Computed values

V11Mo (Immm); SevenNet-l3i5 (machine-learned potential) (remark: without LO-TO splitting); highest Γ-point phonon frequency 242 cm-1
Ti6SnBi2 (P-62m); PET-OMat-S (machine-learned potential) (remark: without LO-TO splitting); highest Γ-point phonon frequency 290 cm-1
Ca2Co3Cd (R-3m); PBEsol (remark: without LO-TO splitting); highest Γ-point phonon frequency 231 cm-1
Zr2Au4Zn3 (C2/m); PET-MAD-S 1.6 (machine-learned potential) (remark: without LO-TO splitting); highest Γ-point phonon frequency 244 cm-1
LiNi5 (Cmmm); MACE-MPA-0 (machine-learned potential) (remark: without LO-TO splitting); highest Γ-point phonon frequency 464 cm-1
PuRu2 (P6_3/mmc); r²SCAN (remark: doubtful; without LO-TO splitting); highest Γ-point phonon frequency 258 cm-1
NbGaF3 (Pm-3m); PET-MAD-S 1.6 (machine-learned potential) (remark: without LO-TO splitting); highest Γ-point phonon frequency 493 cm-1
Nb2WAl (P4/mmm); PET-MAD-S 1.6 (machine-learned potential) (remark: without LO-TO splitting); highest Γ-point phonon frequency 291 cm-1
LuF3 (Pm-3m), +2.4% uniaxial deformation along [001], cell otherwise fixed; PBEsol (remark: without LO-TO splitting); highest Γ-point phonon frequency 430 cm-1 [expt.: unstrained LuF3 (Pnma): highest zone-centre phonon 528 cm⁻¹ (295 K, polarized Raman)]
CuZr (Pm-3m), +3% uniaxial strain along [111]; MACE-MPA-0 (machine-learned potential) (remark: without LO-TO splitting); highest Γ-point phonon frequency 136 cm-1
C3H6N8O (P2_1/c), under 2 GPa; r²SCAN+D3(BJ) (remark: without LO-TO splitting); highest Γ-point phonon frequency 3447 cm-1
CrCd3 (Pm-3m); MACE-MPA-0 (machine-learned potential) (remark: not the ground state; without LO-TO splitting); highest Γ-point phonon frequency 139 cm-1